Computed values

r2SCAN predicts that Ni2AgCuAl6 (P3m1) has a volume of 14.7 Å³/atom.

Experimentally, C5H5ClIN (P21/m) has a volume of 14.63 Å³/atom (295 K, diffraction). PET-MAD-S 1.6+D3(BJ) (machine-learned potential) predicts that C5H5ClIN (P21/m) has a volume of 14.1 Å³/atom.

LDA gives PbGeO4 (Cmmm) a volume of 11.4 Å³/atom.

PET-OMat-S+D3(BJ) (machine-learned potential) gives LuSI (R-3m) a volume of 29.0 Å³/atom.

PBEsol predicts that NiAgSn2 (P21/m) has a formation energy of -0.07 eV/atom.

SevenNet-0 (machine-learned potential) predicts that Ba2ZnSeO6 (Fm-3m) (+2.4% uniaxial strain along [001]) has an energy relative to the unstrained cell of -2.386 meV/atom and a uniaxial stress, positive in tension of -0.889 GPa.

PBEsol gives Pt4S (P-421c) a density of states within about 0.4 eV of the Fermi level of 0.620 states/eV per atom and a highest zone-centre vibration of the computed cell of 314.3 cm⁻¹.

TM gives La2SbSe (Imma) (remark: doubtful: it includes the strain energy of another functional's geometry) an energy relative to the P4/mmm order of -6.644 meV/atom.